Computed values

C₈H₇NO₂ (space group P2₁) was studied in PET-MAD-S 1.6+D3(BJ) (machine-learned potential) (remark: without LO-TO splitting), where its highest phonon wavenumber at q = 0 (without LO–TO splitting) equals 3378 1/cm.

Within PET-OMat-S+D3(BJ) (machine-learned potential), Cu₃VSSe₃ (space group R3m) (remark: without LO-TO splitting) is found to have a highest phonon wavenumber at q = 0 (without LO–TO splitting) of 413 1/cm.

CaZn₂O₃ (space group P3m1) (at 3 GPa) was studied in GGA-PBEsol (remark: without LO-TO splitting), where its highest phonon wavenumber at q = 0 (without LO–TO splitting) equals 601 1/cm.

Tl₅Sn₃ (space group P4/mmm) was studied in GGA-PBEsol (remark: without LO-TO splitting), where its highest phonon wavenumber at q = 0 (without LO–TO splitting) equals 89 1/cm.

Within PET-OMat-S+D3(BJ) (machine-learned potential), C₁₄H₁₄N₄O₆ (space group P1̄) (at 3 GPa) (remark: without LO-TO splitting) is found to have a highest phonon wavenumber at q = 0 (without LO–TO splitting) of 3357 1/cm.

CuSnBi (space group R3̄m) was studied in rVV10 (remark: without LO-TO splitting), where its highest phonon wavenumber at q = 0 (without LO–TO splitting) equals 143 1/cm.

Within MACE-MPA-0 (machine-learned potential), Ca₂AgPt₃ (space group R3̄m) (remark: without LO-TO splitting) is found to have a highest phonon wavenumber at q = 0 (without LO–TO splitting) of 208 1/cm.

LaCu₅ (space group F4̄3m) was studied in GGA-PBEsol (remark: without LO-TO splitting), where its highest phonon wavenumber at q = 0 (without LO–TO splitting) equals 279 1/cm.

CdSiSbAs (space group I2₁2₁2₁) was studied in GGA-PBEsol (remark: without LO-TO splitting), where its highest phonon wavenumber at q = 0 (without LO–TO splitting) equals 356 1/cm.

TiFe₃Al₂ (space group P4/mmm) was studied in EAM (force field) (remark: without LO-TO splitting), where its highest phonon wavenumber at q = 0 (without LO–TO splitting) equals 268 1/cm.

C₇Si₅ (space group Pm) was studied in PET-MAD-S 1.6 (machine-learned potential) (remark: without LO-TO splitting), where its highest phonon wavenumber at q = 0 (without LO–TO splitting) equals 1077 1/cm.

Within SevenNet-l3i5 (machine-learned potential), ordered Ta₀.₅Nb₀.₅Sn₂ (space group I422) (remark: without LO-TO splitting) is found to have a highest phonon wavenumber at q = 0 (without LO–TO splitting) of 183 1/cm.

K₂GeI₆ (space group I4/m) was studied in SevenNet-l3i5 (machine-learned potential) (remark: without LO-TO splitting), where its highest phonon wavenumber at q = 0 (without LO–TO splitting) equals 156 1/cm.

Within PET-OMat-S (machine-learned potential), PtIr4Al5 (space group P4/m) (remark: without LO-TO splitting) is found to have a highest phonon wavenumber at q = 0 (without LO–TO splitting) of 358 1/cm.

LiGaS₂ (space group I4̄2d) was studied in GGA-PBEsol (remark: without LO-TO splitting), where its highest phonon wavenumber at q = 0 (without LO–TO splitting) equals 382 1/cm.

TaV₂Ni₆Mg₃ (space group Cmmm) was studied in PET-OMat-S (machine-learned potential) (remark: without LO-TO splitting), where its highest phonon wavenumber at q = 0 (without LO–TO splitting) equals 349 1/cm.

Within PET-OMat-S (machine-learned potential), FePdPt₂Ni₄ (space group P4̄m2) (remark: without LO-TO splitting) is found to have a highest phonon wavenumber at q = 0 (without LO–TO splitting) of 248 1/cm.

Within MACE-MPA-0 (machine-learned potential), AgCa2GaTe4 (space group I-42m) (remark: without LO-TO splitting) is found to have a highest phonon wavenumber at q = 0 (without LO–TO splitting) of 179 1/cm.

Within SevenNet-0 (machine-learned potential), NaFeHfTe₄ (space group Cm) (remark: without LO-TO splitting) is found to have a highest phonon wavenumber at q = 0 (without LO–TO splitting) of 198 1/cm.

BaCd₃O₄ (space group Cmmm) was studied in PET-OMat-S (machine-learned potential) (remark: without LO-TO splitting), where its highest phonon wavenumber at q = 0 (without LO–TO splitting) equals 497 1/cm.

LaAu4Ge3 (space group P4/mmm) was studied in HSE (remark: without LO-TO splitting), where its highest phonon wavenumber at q = 0 (without LO–TO splitting) equals 243 1/cm.

Sc₂O₃ (space group Pbca) was studied in GGA-PBEsol (remark: without LO-TO splitting), where its highest phonon wavenumber at q = 0 (without LO–TO splitting) equals 684 1/cm. Experimentally, Sc2O3 (Ia-3) has a highest zone-centre phonon of 669 cm⁻¹ (powder, Raman).

Ba₂NiCuAs₂ (space group P6̄m2) was studied in MACE-MPA-0 (machine-learned potential) (remark: without LO-TO splitting), where its highest phonon wavenumber at q = 0 (without LO–TO splitting) equals 173 1/cm.

CuAgF₂ (space group Pmma) was studied in SevenNet-0 (machine-learned potential) (remark: doubtful: it relaxed to a cell whose proportions differ from the given one's by over 8%; without LO-TO splitting), where its highest phonon wavenumber at q = 0 (without LO–TO splitting) equals 378 1/cm.

Within MACE-MPA-0 (machine-learned potential), Ba₃CaSi₂O₉ (space group P3̄m1) (remark: without LO-TO splitting) is found to have a highest phonon wavenumber at q = 0 (without LO–TO splitting) of 741 1/cm.

Within GGA-PBEsol, ordered Mo₀.₂₅W₀.₇₅Co₂ (space group P4̄m2) (remark: without LO-TO splitting) is found to have a highest phonon wavenumber at q = 0 (without LO–TO splitting) of 429 1/cm.

CrRhNi6 (space group Fmmm) was studied in MACE-MPA-0 (machine-learned potential) (remark: without LO-TO splitting), where its highest phonon wavenumber at q = 0 (without LO–TO splitting) equals 250 1/cm.

Within GGA-PBEsol, InAl₅As₄P₂ (space group P3m1) (remark: without LO-TO splitting) is found to have a highest phonon wavenumber at q = 0 (without LO–TO splitting) of 439 1/cm.

Fe₃Co₃PdNi₅ (space group Pmm2) was studied in PET-OMat-S (machine-learned potential) (remark: without LO-TO splitting), where its highest phonon wavenumber at q = 0 (without LO–TO splitting) equals 270 1/cm.

AgAuAl2O4 (space group C2) was studied in MACE-MPA-0+D3(BJ) (machine-learned potential) (remark: without LO-TO splitting), where its highest phonon wavenumber at q = 0 (without LO–TO splitting) equals 821 1/cm.

ScHfAs (space group P4/nmm) was studied in GGA-PBEsol (remark: without LO-TO splitting), where its highest phonon wavenumber at q = 0 (without LO–TO splitting) equals 243 1/cm.

Within SevenNet-0 (machine-learned potential), ordered Hf₃Al₀.₅Ga₀.₅N (space group Amm2) (remark: without LO-TO splitting) is found to have a highest phonon wavenumber at q = 0 (without LO–TO splitting) of 493 1/cm.